With DFT (r2SCAN), we obtain for YCuMnGe2 (yttrium copper manganese germanide) (I-4m2) (uniaxially strained by -1.5% along [110]) a volume of 17.3 Å³/atom. With DFT (r2SCAN), we obtain for NaSrAlH6 (F-43m) a hole conductivity effective mass (directional harmonic mean) of 0.651 mₑ. Calculations on YCoAl2 intermetallic (Cmcm) (with the lattice vectors of YPdAl2) with DFT (PBEsol) yield an electron-phonon resistivity at 300 K of 41.5 μΩ-cm. With r2SCAN+SOC, we obtain for Rb2LaBiS4 (rubidium lanthanum bismuth sulfide) (P2/m) a volume of 29.9 Å³/atom. With DFT (PBEsol), we obtain for In2Ge2S7 (C2/m) a density of 3.803 g/cm³, a mean NN distance of 2.278 Å, a cell length a of 8.488 Å, a b-axis lattice constant of 10.55 Å, a length of lattice vector c of 6.078 Å and a lattice angle β of the conventional cell of 105.9 °. Calculations on CsRbV2N4 (cesium rubidium vanadium nitride) (F-43m) with hybrid DFT (HSE06) (remark: doubtful: it includes the strain energy of another functional's geometry) yield a mixing energy relative to RbVN2 and CsVN2 in the I-42d structure of -1.063 meV per atom. With hybrid DFT (HSE06), we obtain for YTiN2 (yttrium titanium nitride) (R-3m) (remark: without LO-TO splitting) a maximum zone-center phonon frequency (no LO-TO splitting) of 604 1/cm. Calculations on MgGeO3 (R32) with DFT (LDA) (remark: without LO-TO splitting) yield a maximum zone-center phonon frequency (no LO-TO splitting) of 721 1/cm. Experiment gives MgGeO3 (R-3) a highest zone-centre phonon of 719 cm⁻¹ (powder, 293 K, Raman spectroscopy). With DFT (r2SCAN), we obtain for MnCo5Ni2 intermetallic (I4/mmm) a density of 8.739 g/cm³, a mean NN distance of 2.497 Å, a cell length a of 4.994 Å, a length of lattice vector c of 7.118 Å and an avg. NN distance at the Ni site (12 neighbors) of 2.503 Å. With DFT (PBEsol), we obtain for HfAg5 (P4/mmm) a bulk modulus B0 of 118 GPa. With hybrid DFT (HSE06), we obtain for Au2SiS3 (Cmc21) a theoretical band gap of 2.04 eV. Calculations on LaCo2GeSi (I4mm) with DFT (PBEsol) yield a volume of 16.0 Å³/atom. With DFT (PBEsol), we obtain for Cs2KLuCl6 (cesium potassium lutetium chloride) (Fm-3m) a min. optical phonon freq. at Γ (imag. as negative) of -42.61 1/cm, a mean electronic dielectric constant ε∞ of 2.696, an isotropically averaged refractive index n(λ → ∞) of 1.642 and a birefringence n∥ − n⊥ relative to the optic axis of 0.000. With HISS, we obtain for Hf2Ti3Ir (R-3m) (remark: without LO-TO splitting) a maximum zone-center phonon frequency (no LO-TO splitting) of 379 1/cm. With DFT (LDA), we obtain for PdTl2F6 (palladium thallium fluoride) (Fm-3m) (uniaxially strained by -1.5% along [110]) a theoretical band gap of 1.21 eV. With HISS+SOC, we obtain for In2SnGeSe4 (P2/m) a theoretical band gap of 0.00 eV. Calculations on BeCd4SSe4 (Imm2) with DFT (r2SCAN) yield a formation energy from the elements of -0.76 eV atom⁻¹. Calculations on Ba2VS2Se2 (I4/mmm) with PET-OMat-S (machine-learned potential) yield an elastic stiffness coefficient c44 of 19.92 GPa, a Voigt-Reuss-Hill Poisson ratio ν_VRH of 0.277, an isotropic aggregate VP of 4.194 km/s, a S-wave velocity of the polycrystalline material of 2.329 km/s and a Debye temperature from elastic constants of 259.3 K. With rVV10, we obtain for InGaS3 (indium gallium sulfide) (Cmc21) (under biaxial strain of -0.75% in the (010) plane) a volume of 22.9 Å³/atom. With r2SCAN+rVV10, we obtain for Sn4S5O (Cm) an average electron effective mass of 0.81 mₑ. Calculations on BaMgAlSn2 intermetallic (I-4m2) with TASK yield a density of states N(E) averaged over approximately EF ± 0.2 eV of 0.349 states/eV per atom. With OFR2, we obtain for BaScZn intermetallic (P4/mmm) (remark: doubtful: it includes the strain energy of another functional's geometry) a formation energy from the elements of 0.03 eV atom⁻¹. With DFT (PBEsol), we obtain for Sr2MgAl (R3m) (on the lattice of Sr2MgZn) a density of states N(E) averaged over approximately EF ± 0.2 eV of 1.025 states/eV per atom, an average Fermi velocity of 3.113 10⁵ m/s, a directionally averaged bare plasma frequency of 3.197 eV, an unscreened plasma energy in the basal plane of 3.035 eV, a free-carrier plasma energy in the c direction of 3.498 eV and an orientation-averaged ρλ product of 18.24 10⁻¹⁶ Ω m². Calculations on Mg2HgZnTe4 (magnesium mercury zinc telluride) (P-4m2) with PET-MAD-S 1.6 (machine-learned potential) yield a VRH shear modulus G of 15.06 GPa, a Hill-averaged Young's modulus of 40.01 GPa, an elastic stiffness coefficient c11 of 63.11 GPa, an elastic stiffness coefficient c12 of 19.65 GPa, an elastic stiffness coefficient c13 of 32.85 GPa and an elastic stiffness coefficient c33 of 52.68 GPa.